DFT results

Task: estimate the DFT-HSE06 result for RaB<sub>2</sub>O<sub>3</sub>F<sub>2</sub> [No. 157].
Answer: computed bandgap 7.9 eV

Task: estimate the DD-r²SCANH with spin-orbit coupling result for RbTaF<sub>6</sub> [No. 148].
Answer: computed bandgap 12.1 eV

Q: What does DFT-HSE06 give for Mg<sub>3</sub>GeS<sub>4</sub> [No. 65]?
A: The computed bandgap is 2.3 eV.

Task: estimate the DFT-r2SCAN result for Ni<sub>5</sub>ZnGe<sub>2</sub> [No. 25].
Answer: computed bandgap 0.0 eV

Q: What does PBE0 give for BiSbF<sub>6</sub> [No. 1]?
A: The computed bandgap is 6.5 eV.

Task: estimate the r²SCAN+rVV10 result for YXeBr<sub>3</sub> [No. 214].
Answer: computed bandgap 4.1 eV

Q: What does DFT-HSE06 give for LiThRhSn [No. 216]?
A: The computed bandgap is 1.1 eV.

Q: What does DFT-r2SCAN give for LiGdPb<sub>3</sub>Bi<sub>3</sub> [No. 166]?
A: The computed bandgap is 0.0 eV.

Q: What does DFT-HSE06 give for Na2SnO3 [C2/m]?
A: The computed bandgap is 4.4 eV.
In experiments on Na2SnO3 (C2/c), the band gap is 4.2 eV (powder, diffuse reflectance at room temperature).

Q: What does HSE06+D3 give for ThNBr [P4/nmm]?
A: The computed bandgap is 3.5 eV.

Task: estimate the DFT-HSE06 result for Rb<sub>2</sub>AgCoCl<sub>6</sub> [No. 225].
Answer: computed bandgap 2.1 eV

Q: What does DFT-HSE06 give for Te<sub>2</sub>O<sub>2</sub>F<sub>4</sub> [No. 14]?
A: The computed bandgap is 5.1 eV.